Calculated properties

At the DFT (PBE) level, Al4B3P7 (space group Cm) (+1% biaxial strain in the (001) plane, other dimensions held) (remark: doubtful) shows a direction-averaged hole mass m<sub>h</sub> (harmonic mean) of 0.344 m_e.
Experimentally, unstrained GaAs (F-43m) has a volume of 22.59 Å³/atom (diffraction). At the bond-order (force field) level, wurtzite GaAs (space group P63mc) (+1.5% uniaxial strain along [0001]) shows a V/N of 22.9 Å³ per atom.